Within r²SCAN, the point defect Ge_{P} in cubic Zn4P6N12O (space group I-43m, cubic) (site fraction 1/12) is found to have a unit-cell parameter a of 8.064 Å, a mean dopant-site bond length (CN = 4) of 1.803 Å and a change in average atomic volume of 1.542 %.

Within r²SCAN, the point defect Sb_{Cu} in orthorhombic Cu2ZnSiSe4 (site fraction 1/8) is found to have a unit-cell parameter a of 7.749 Å, a cell parameter along the b axis of 6.934 Å, a c-axis length of 6.556 Å and a change in average atomic volume of 4.201 %.

Within r²SCAN+rVV10, WMoSSe3 (space group Pmm2) is found to have a unit-cell parameter a of 3.271 Å, a cell parameter along the b axis of 12.98 Å and a c-axis length of 5.663 Å.

Within r²SCAN, the point defect Rh_{Co} (next to 5 Hf and 2 Zr) in orthorhombic Hf3ZrCo2 (space group Pmc21, orthorhombic) (site fraction 1/8) is found to have a unit-cell parameter a of 4.409 Å, a cell parameter along the b axis of 7.820 Å, a c-axis length of 6.370 Å, a mean dopant-site bond length (CN = 7) of 2.732 Å and a change in average atomic volume of 1.246 %.

The point defect Mn_{Fe} in tetragonal HfFe4Al8 (space group I4/mmm, tetragonal) (doped with 6.25% manganese) was studied in r²SCAN, where its unit-cell parameter a equals 8.581 Å, its c-axis length equals 4.952 Å, its mean dopant-site bond length (CN = 10) equals 2.542 Å and its change in average atomic volume equals 0.482 %.

Within r²SCAN, Ru4Zn23In (space group Cmmm) is found to have a unit-cell parameter a of 10.56 Å, a cell parameter along the b axis of 10.64 Å and a c-axis length of 7.556 Å.

Lu substituting for U in USi3 (space group Pm-3m) (1 in 8) was studied in r²SCAN, where its unit-cell parameter a equals 4.008 Å, its mean dopant-site bond length (CN = 12) equals 2.829 Å and its change in average atomic volume equals 0.050 %.

Within r²SCAN, the point defect Si_{Al} (site 4 of 4) in tetragonal IrCu2Al9 (space group P4/mmm, tetragonal) (site fraction 1/36) is found to have a unit-cell parameter a of 3.873 Å, a c-axis length of 11.61 Å, a mean dopant-site bond length (CN = 12) of 2.750 Å and a change in average atomic volume of -0.291 %.

Ge substituting for Ga (site 1 of 6) in Ga6AlP3As4 (space group Imm2) (1 in 12) was studied in r²SCAN, where its unit-cell parameter a equals 3.968 Å, its cell parameter along the b axis equals 3.945 Å, its c-axis length equals 38.96 Å, its mean dopant-site bond length (CN = 4) equals 2.455 Å and its change in average atomic volume equals 0.551 %.

Within r²SCAN, NaCl-type LaS is found to have a unit-cell parameter a of 5.889 Å, a crystallographic density D_x of 5.561 g cm⁻³, a mean nearest-neighbour (NN) spacing of 2.944 Å and a mean bond length at the S site for 6-fold coordination of 2.944 Å. When LaS (Fm-3m) is measured, a = 5.84 Å (rock-salt) and the density is 5.75 g/cm³ (cubic).

The point defect Al_{Si} (site 2 of 3) in tetragonal La2VPt3Si4 (space group P-4m2, tetragonal) (site fraction 1/16) was studied in r²SCAN, where its unit-cell parameter a equals 4.262 Å, its c-axis length equals 10.17 Å, its mean dopant-site bond length (CN = 4) equals 2.506 Å and its change in average atomic volume equals 0.298 %.

Within GGA-PBEsol, the point defect Sc_{Ba} (6-fold site) in monoclinic Ba2TiO4 (site fraction 1/8) is found to have a unit-cell parameter a of 5.917 Å, a cell parameter along the b axis of 7.661 Å, a c-axis length of 11.98 Å and a change in average atomic volume of -2.358 %.

Within GGA-PBEsol, hexagonal UHg2 (space group P6/mmm, hexagonal) is found to have a unit-cell parameter a of 5.068 Å, a c-axis length of 2.950 Å, a crystallographic density D_x of 16.18 g cm⁻³, a mean nearest-neighbour (NN) spacing of 2.934 Å and a minimum distance between any two atoms of 2.926 Å. Experimentally, it has a = 4.99, c = 3.23 Å (C32) and a density of 15.29 g/cm³ (hexagonal).

tetragonal CaAg2Ga2 (space group P4/nmm, tetragonal) was studied in GGA-PBEsol, where its unit-cell parameter a equals 4.282 Å, its c-axis length equals 10.94 Å, its crystallographic density D_x equals 6.546 g cm⁻³, its mean nearest-neighbour (NN) spacing equals 2.697 Å and its minimum distance between any two atoms equals 2.503 Å.

The point defect Hf_{Y} (next to 4 Al and 4 Zn) in tetragonal Y4ZnAl3 (space group P4/mmm, tetragonal) (doped with 6.25% hafnium) was studied in r²SCAN, where its unit-cell parameter a equals 3.473 Å, its c-axis length equals 15.18 Å, its mean dopant-site bond length (CN = 8) equals 2.862 Å and its change in average atomic volume equals -1.380 %.

Within HSE, CsKCd2P2 (space group P-3m1) is found to have a unit-cell parameter a of 4.422 Å, a c-axis length of 10.83 Å, a crystallographic density D_x of 4.155 g cm⁻³, a mean nearest-neighbour (NN) spacing of 2.940 Å and a minimum distance between any two atoms of 2.553 Å.

Within HSE, Cs2NaBiCl6 (space group Fm-3m) is found to have a unit-cell parameter a of 10.97 Å. As measured, Cs2NaBiCl6 (Fm-3m) has a = 10.839 Å (cubic double perovskite, single crystal, 300 K, X-ray diffraction).

monoclinic ZrGe2Si3N8 (space group Cc, monoclinic) was studied in HSE, where its unit-cell parameter a equals 8.045 Å, its cell parameter along the b axis equals 14.21 Å and its c-axis length equals 5.926 Å.

Within HSE, tetragonal Li2BaGeO4 (space group I-42m, tetragonal) is found to have a unit-cell parameter a of 5.381 Å, a c-axis length of 7.167 Å, a crystallographic density D_x of 4.607 g cm⁻³, a mean nearest-neighbour (NN) spacing of 1.954 Å and a minimum distance between any two atoms of 1.766 Å.

Within r²SCAN, trigonal AuAg2In (space group P-3m1, trigonal) is found to have a unit-cell parameter a of 3.061 Å and a c-axis length of 9.319 Å.

Within r²SCAN, trigonal Pt2Ag (space group P-3m1, trigonal) is found to have a unit-cell parameter a of 2.769 Å, a c-axis length of 7.121 Å, a crystallographic density D_x of 17.49 g cm⁻³, a mean nearest-neighbour (NN) spacing of 2.769 Å and a minimum distance between any two atoms of 2.769 Å.

Within HSE, monoclinic PbCO2Cl (space group C2/m, monoclinic) is found to have a unit-cell parameter a of 6.040 Å, a cell parameter along the b axis of 5.987 Å, a c-axis length of 9.619 Å, a crystallographic density D_x of 5.501 g cm⁻³, a mean nearest-neighbour (NN) spacing of 1.810 Å and a lattice angle β of the conventional cell of 95.68 degrees. Experimentally, PbCO2Cl (C2/m) has a = 5.941, b = 5.871, c = 9.421 Å (powder X-ray diffraction, on the paper's own axes).

monoclinic Au5Sn2Sb2 (space group C2/m, monoclinic) was studied in r²SCAN, where its unit-cell parameter a equals 13.36 Å, its cell parameter along the b axis equals 4.471 Å and its c-axis length equals 8.896 Å.

Within r²SCAN, the point defect Sn_{Mg} in antifluorite Mg2C (site fraction 1/32) is found to have a unit-cell parameter a of 5.437 Å, a mean dopant-site bond length (CN = 4) of 2.317 Å and a change in average atomic volume of 0.789 %.